Simulation summary

Within r²SCAN+U, Fe₃Zn₄Li₃O₁₀ in Pm is found to have a net magnetization of 0.0 Bohr magnetons per atom.
Within r2SCAN, WTaN₂ in Pmmn is found to have a shear modulus μ of 251 GPa and a Young's modulus E of 611 GPa.
Pb₅Rh₄ in Fmmm was studied in r2SCAN, where its density equals 12.60 g/cm³, its energy relative to the most stable decomposition products equals 2 meV atom⁻¹, its energy of cohesion equals 4.12 eV atom⁻¹ and its total DOS at the Fermi energy equals 0.38 per eV per atom.
Al₅CuTi₂ in P4/mmm was studied in r2SCAN, where its shear modulus μ equals 90 GPa and its Young's modulus E equals 216 GPa.
Within r²SCAN+U, Fe₂BaO₄ in Cmc2₁ is found to have a formation enthalpy of -2.2 eV atom⁻¹.
Within r2SCAN, zircon-type CrYO₄ is found to have a net magnetization of 0.2 Bohr magnetons per atom.
Within r²SCAN+rVV10, Tl2Pb6Te7 in Fm-3m is found to have a net magnetization of 0.0 Bohr magnetons per atom.
Measurements on UO2Cl2 (Pnma) find a volume of 20.99 Å³/atom (diffraction). UO₂Cl₂ in I4/mmm was studied in r²SCAN+rVV10, where its volume equals 24 Å3/atom.
Within r2SCAN, Cr₂La₂O₃S₂ in I4/mmm is found to have a spin polarisation of the current along its most favourable direction of 2 %, a largest altermagnetic band splitting of 0.45 eV, a mean altermagnetic spin-splitting energy ⟨ΔE⟩ of 0.094 eV and an altermagnetic (AM) stabilisation energy ΔE = min(E_non-AM) − min(EAM) of -0.1 meV per magnetic atom.
CoTlCl₃ in Pnma was studied in r²SCAN+U+rVV10, where its density equals 5.35 g/cm³ and its energy relative to the most stable decomposition products equals 23 meV atom⁻¹.
Within HSE06, ScYLi₂O₄ in Pmc2₁ is found to have a theoretical lowest direct bandgap of 6.09 eV.
Within constrained RPA (on r²SCAN's bands without spin), V₄SeS₈I₄ in P4/nmm (bands: r2scan) is found to have a partially screened Coulomb interaction U of the frontier d bands (cRPA) of 1.7 eV, a frontier d-band interaction-to-bandwidth ratio U/W (cRPA) of 2.33 and a ratio of the intersite electron-transfer energy cost to the hopping-induced orbital broadening of 2.00.